* dibismuth tritelluride, two-dimensional crystal: GGA-PBEsol electron affinity 4.47 eV
* W15Co [Pm-3m]: r²SCAN (remark: doubtful: it includes the strain energy of another functional's geometry) formation enthalpy 0.07 eV/atom
* Pt2ZnSn [F-43m], at 16 GPa: r²SCAN average volume per atom 15.3 Å³/atom
* gamma titanium monoaluminide: DFT-LDA single-crystal elastic constant C13 98.11 GPa, single-crystal elastic constant C33 185.7 GPa, single-crystal elastic constant C44 125.9 GPa
* YIn2N3 [Immm]: MACE-MPA-0 (machine-learned potential) lowest Γ-point phonon frequency excluding acoustic modes (imaginary reported as negative) 113.3 cm⁻¹
* MnFeCo2 [P4/mmm]: PET-OMat-S (machine-learned potential) compression modulus 159 GPa
* molybdic oxide, two-dimensional crystal, both in-plane lattice constants changed by -0.8%: GGA-PBE avg. NN distance r_NN 1.765 Å, vertical distance between the top and bottom atoms 6.458 Å, minimum first-shell distance around Mo 1.680 Å, maximum distance from Mo to its first-shell neighbors 2.161 Å
* rhombohedral Bi [R-3m]: GGA-PBEsol lattice constant a 4.529 Å, lattice parameter c 11.63 Å, density 10.08 g/cc, avg. NN distance r_NN 3.083 Å; vs experiment: a = 4.56, c = 11.87 Å (single crystal), density = 9.78 g/cm³ (printed as specific gravity)
* tetragonal PbTiO3 [P4mm]: GGA-PBEsol (remark: doubtful: it relaxed to a cell whose proportions differ from the given one's by over 8%) average volume per atom 12.7 Å³/atom; vs experiment: volume = 12.62 Å³/atom (298 K, diffraction)
* Zn5S4Se [R3m], uniaxially strained by -1.5% along [11-20]: PET-OMAD-S (machine-learned potential) average volume per atom 19.7 Å³/atom
* CdZnTe2 [P3m1], at 6 GPa: MACE-MPA-0 (machine-learned potential) average volume per atom 29.6 Å³/atom
* tausonite (strontium titanium oxide), (001) plane strained biaxially by +2%: GGA-PBE electron effective mass m* 0.61 m₀; vs experiment: SrTiO3 (Pm-3m): electron mass = 1.8 mₑ (roughly, a density-of-states mass, at light doping, below 9 K, from the electronic specific heat, on Nb-doped single crystals)
* cuprite (dicopper oxide), (110) plane strained biaxially by -1.2%: r²SCAN average volume per atom 12.8 Å³/atom; vs experiment: unstrained Cu2O (Pn-3m): volume = 12.97 Å³/atom (diffraction)
* lithium orthotitanate [Cmcm]: GGA-PBE (remark: doubtful: the k-points may have missed a band edge, or a crossing of bands) electron effective mass m* 5.01 m₀
* dicalcium nitride hydride [P-3m1], shear strain of +1.5% between the [11-20] and [1-100] directions: PET-OMAD-S (machine-learned potential) E_strain 0.437 meV per atom, shear stress σ_s 0.623 GPa
* Sr2HfZrO6 [I4/m], biaxially strained by +1.6% in the (001) plane, cell otherwise fixed: r²SCAN electron effective mass m* 0.65 m₀
* WMo3Te8 [Pm], at 2 gigapascals: PBE+D3(BJ) lattice constant a 6.277 Å, unit cell dimension b 3.444 Å, lattice parameter c 13.00 Å, density 8.851 g/cc, avg. NN distance r_NN 2.715 Å, minimum first-shell distance around W 2.694 Å
* zinc monoxide: PET-OMat-S (machine-learned potential) (remark: without LO-TO splitting) highest-frequency Γ mode without LO–TO splitting 512 cm⁻¹; vs experiment: highest zone-centre phonon = 551.7 cm⁻¹ (single crystal, 10 K, inelastic neutron scattering)
* Zr2CN [P4/mmm], (001) plane strained biaxially by +1.2%: r²SCAN DOS within ~0.2 eV of E_F 0.241 states/eV per atom, avg. Fermi velocity v_F 8.388 10⁵ m/s
* fluorite-type lutetium dihydride [Fm-3m]: r²SCAN average volume per atom 10.5 Å³/atom; vs experiment: volume = 10.62 Å³/atom (diffraction)
* NaMgHBr2 [Pmmm]: GGA-PBEsol formation enthalpy -1.14 eV/atom
* CaV2O6 [C2/m], at 3 GPa: GGA-PBE lowest Γ-point phonon frequency excluding acoustic modes (imaginary reported as negative) 96.40 cm⁻¹, relative permittivity ε_r (electronic contribution, averaged over directions) 4.315, directionally averaged long-wavelength refractive index 2.077
* BiCoS3 [P4mm], uniaxially strained by -1% along [001]: GGA-PBE DOS within ~0.2 eV of E_F 0.805 states/eV per atom
* GeGaSbTe4, sheet: GGA-PBE (remark: doubtful) ionization energy 5.03 eV
* spinel MnIn2O4, (001) plane strained biaxially by +0.75%: GGA-PBE magnetic moment 0.00 μ_B/atom
* MgCdSnGeO6 [R3]: SevenNet-l3i5 (machine-learned potential) (remark: without LO-TO splitting) highest-frequency Γ mode without LO–TO splitting 626 cm⁻¹
* β-mercury(I) molybdate, uniaxially strained by +2.4% along [001]: r2SCAN+D3(BJ) maximum distance from Hg to its first-shell neighbors 2.213 Å, strain averaged over the two transverse directions -0.904 %
* W2Mo2Se7Te [Pm], -2% biaxial strain in the (001) plane: PBE0@PBE computed band-gap energy 1.87 eV
* Al8P7N [R3m]: MACE-MPA-0 (machine-learned potential) lowest Γ-point phonon frequency excluding acoustic modes (imaginary reported as negative) 48.49 cm⁻¹
* Cd3BiPAs2 [P-6m2]: r²SCAN average volume per atom 30.4 Å³/atom
* ilmenite iron titanium trioxide [R-3]: GGA-PBE formation enthalpy -2.19 eV/atom; vs experiment: formation enthalpy = -288.5 kcal/mol (ilmenite)
* GeSi2N4 [Pm]: GFN1-xTB (tight binding) computed band-gap energy 3.96 eV